| compound | symmetry | system | method | remark | result | observed |
|---|---|---|---|---|---|---|
| MgHf5 | P-62m | - | DFT-PBEsol | - | average volume per atom 21.3 Å³ per atom | - |
| AgAlO2 | Pna21 | - | vdW-DF-C09 | - | effective mass of electrons 0.35 m0 | - |
| SC16 GaAs | Pa-3, No. 205 | -4.5% [111] uniaxial strain, lateral dimensions fixed | DFT-PBEsol | - | calculated band gap 0.00 eV | unstrained GaAs (zincblende, F-43m): band gap 1.42 eV (297 K, earlier measurement quoted from literature) |
| Hf3NbO8 | Cmmm | +4.5% uniaxial strain along [010] | DFT-PBEsol | - | average volume per atom 10.8 Å³ per atom | - |
| TiCrPd4 | C2/m, No. 12 | - | MACE-MPA-0 (machine-learned potential) | not the ground state | average volume per atom 15.2 Å³ per atom | - |
| PtPdSb4 | Imma, No. 74 | - | PET-MAD-S 1.6 (machine-learned potential) | doubtful: it relaxed to a cell whose proportions differ from the given one's by over 8% | ΔH_f -0.15 eV per atom | - |
| Mg2HgSnSe4 | Pmm2, No. 25 | - | DFT-PBEsol | without LO-TO splitting | top zone-centre optical mode 218 cm^-1 | - |
| C2H12Al2N2 | P21/c | - | r2SCAN+D4+SOC | - | effective mass of electrons 0.99 m0 | - |
| MgZrPd | P-62m, No. 189 | - | DFT-HSE06 | - | single-crystal elastic constant C33 117.8 GPa; single-crystal elastic constant C44 40.87 GPa; Poisson's ratio (Voigt–Reuss–Hill average) 0.396; speed of sound (longitudinal, polycrystalline) 4.652 km/s; polycrystalline transverse sound velocity 1.933 km/s; elastic Debye temperature θ_D 244.2 K | - |
| GeSi2O6 | C222, No. 21 | -1.6% equibiaxial strain in (001) | DFT-r2SCAN | - | longest Si–neighbour distance in the first coordination sphere 1.610 Å; out-of-plane strain ε_⊥ for the (001) orientation 1.939 % | - |
| C16H24Cl2N2O4 | P-1 | - | HSE06+D3 | - | average volume per atom 8.7 Å³ per atom | volume 8.71 Å³/atom (100 K, diffraction) |
| SrCd2As2 | P-3m1, No. 164 | +1.6% axial strain in the [0001] direction | SevenNet-0 (machine-learned potential) | - | average volume per atom 26.8 Å³ per atom | - |
| TiMo3SSe7 | Cm, No. 8 | at 2 GPa | rev-vdW-DF2 | - | calculated band gap 0.00 eV | - |
| MgLu2HfO6 | R3, No. 146 | - | HSE06+BSE | - | reflectance at 589 nm 11.89 %; 589 nm refractive index 2.052 | - |
| TiPtS2Se2 | P-3m1, No. 164 | - | r2SCAN+rVV10 | - | cell length a 3.573 Å; lattice parameter c 11.31 Å; density 6.178 g/cc; average nearest-neighbour interatomic distance 2.473 Å; shortest Pt–neighbor distance in the first coordination shell 2.485 Å; longest Pt–neighbour distance in the first coordination sphere 2.485 Å | - |
| ZrC12 | Fm-3m, No. 225 | - | DFT-HSE06 | - | calculated band gap 0.00 eV | - |